Simulation summary

crystal, space group, system, theory, remark, result, lab value
Pb6SeTe5, "P2/m, monoclinic", under +1.5% shear between [100] and [001], PBEsol, -, energy relative to the unstrained cell 1.017 meV/atom; shear stress 0.684 GPa, -
Hf3TiSi8, C222, -, PBE, -, longest distance from Hf to its first shell of neighbours 3.315 Å, -
Ge2SnSe2Te, "Imm2, orthorhombic", -, PBEsol, -, lattice constant a 4.084 Å; lattice constant b 5.822 Å; lattice constant c 12.54 Å; density 6.121 g/cm³; mean distance to the nearest neighbour 2.770 Å, -
ordered MoSe0.5Te1.5, "P-6m2, hexagonal", -3% (0001) biaxial strain, rev-vdW-DF2, doubtful, energy relative to the unstrained cell 24.14 meV/atom, -
glaserite-type K1.5Na0.5SeO4, -, -1.5% [1-100] uniaxial strain, PBEsol, doubtful, hole mass (harmonic mean over directions) 3.196 m_e, -
K2NiF4-type Sr2TiO4, -, -, rigid-ion Morse (force field), -, volume 13.8 Å³/atom, volume = 13.58 Å³/atom (diffraction)
CrZrCN, "P4/mmm, tetragonal", -, MACE-MPA-0 (machine-learned potential), -, formation energy -0.70 eV/atom, -
stannite-type Cu2HgGeS4, -, +0.75% (001) biaxial strain, r²SCAN, without LO-TO splitting, highest zone-center phonon frequency 369 cm-1, -
TiSiO4, "P321, trigonal", -, r²SCAN, doubtful, hole mass (harmonic mean over directions) 2.319 m_e, -
Cu2CdSnO4, "P-3m1, trigonal", P = 15 GPa, PBEsol, -, net magnetic moment 0.06 μB/atom, -
SrTaO2Se, "P4/mmm, tetragonal", -, LDA, -, formation energy -2.38 eV/atom, -
W3Ta5, Cmm2, -, rSCAN, -, density of states within about 0.2 eV of the Fermi level 0.845 states/eV per atom, -